Computed values

## Cu2TiSTe2 in C2/m, on the lattice of Cu2ZrSTe2
r2SCAN+D3(BJ) results
calculated direct gap E_g,dir: 0.389 eV

## rhombohedral Mg3Zn4O7 in R3m, +3% biaxial strain in the (0001) plane
HSE06 results
calculated direct gap E_g,dir: 2.917 eV

## orthorhombic Bi2S2BrI in Pmm2
SG4 results
calculated direct gap E_g,dir: 1.563 eV

## trigonal SrBaPCl in P3m1
TPSSh results
calculated direct gap E_g,dir: 2.467 eV

## trigonal ZrTiSnS6 in P3m1, -2% uniaxial strain along [11-20]
HSE06+D3(BJ) results
calculated direct gap E_g,dir: 1.192 eV
strain energy: 3.872 meV atom⁻¹
stress along the uniaxial loading direction (positive for tension): -3.080 GPa

## rhombohedral CsRb2BiF6 in R3
HSEsol results
calculated direct gap E_g,dir: 6.217 eV
Voigt–Reuss–Hill shear modulus: 8.33 GPa
VRH Young's modulus: 22.31 GPa
elastic stiffness c11: 45.21 GPa
elastic stiffness c12: 27.60 GPa
elastic stiffness c13: 16.42 GPa

## cubic Ca2Si in Fm-3m, +3% uniaxial strain along [001]
M05 results
calculated direct gap E_g,dir: 1.675 eV
experimental value: unstrained Ca2Si (Pnma): band gap 0.9 eV (298 K, from conductivity slope or optical absorption edge, not stated which)

## tetragonal CsRbH2I4 in I422
M11-L results
calculated direct gap E_g,dir: 4.055 eV

## orthorhombic InS in Pnnm, -4.5% biaxial strain in the (010) plane, other dimensions held
HSE06 results
remark: doubtful: the result may owe much to the strain of another method's geometry
calculated direct gap E_g,dir: 2.421 eV
experimental value: unstrained InS (orthorhombic, Pnnm): smallest direct gap 2.58 eV (single crystal, 10 K, optical absorption)

## orthorhombic Sr2SnBi2 in Cmc21
r2SCAN results
calculated direct gap E_g,dir: 0.440 eV

## rhombohedral TeSO6 in R-3, on the lattice of TeSeO6
DD-RSH-CAM results
calculated direct gap E_g,dir: 2.991 eV

## cubic Ca3PbO5 in P-43m
HSE06 results
calculated direct gap E_g,dir: 1.957 eV
hole eff. mass (directional harmonic avg.): 1.686 m_e

## rhombohedral GaAlB2N4 in R3m, -1% biaxial strain in the (0001) plane
r2SCAN50 results
calculated direct gap E_g,dir: 8.140 eV

## monoclinic CaOCl in C2/m
HSE06 results
calculated direct gap E_g,dir: 5.689 eV

## ferroelectric LiNbO3 in R3c, at 12 GPa
revPBE0 results
calculated direct gap E_g,dir: 6.106 eV
experimental value: LiNbO3 (R3c) at ambient pressure: smallest direct gap 4.3 eV (single crystal, 298 K, direct transition)

## monoclinic Zn4SSeTe2 in Cm, +1.5% uniaxial strain along [010]
DD-r2SCANH results
calculated direct gap E_g,dir: 1.601 eV

## cubic LiTiRhPb in F-43m, at 5 GPa
r2SCAN results
calculated direct gap E_g,dir: 1.585 eV

## SnSiGe2 in P-4m2, -2.25% biaxial strain in the (001) plane, other dimensions held
PBEsol results
remark: doubtful: the gap is so narrow that the bands may be crossed or inverted
calculated direct gap E_g,dir: 0.230 eV

## rhombohedral CsScTe2 in R-3m
rSCAN results
calculated direct gap E_g,dir: 1.663 eV

## trigonal Ga2Al2PSb3 in P3m1, on the lattice of Ga2Al2PAs3
HSE06 results
calculated direct gap E_g,dir: 0.727 eV

## tetragonal In4PAs2Sb in P-42m
HSE06 results
calculated direct gap E_g,dir: 0.294 eV

## RbCN in Pmmn, on the lattice of KCN
HSE06 results
calculated direct gap E_g,dir: 6.961 eV

## monoclinic Ca2VAsO7 in Cm
DD-r2SCANH results
calculated direct gap E_g,dir: 7.097 eV

## Rb2LiSbCl6 in Fm-3m, on the lattice of Rb2LiAlCl6
GW (G0W0 from r2SCAN) results
calculated direct gap E_g,dir: 5.269 eV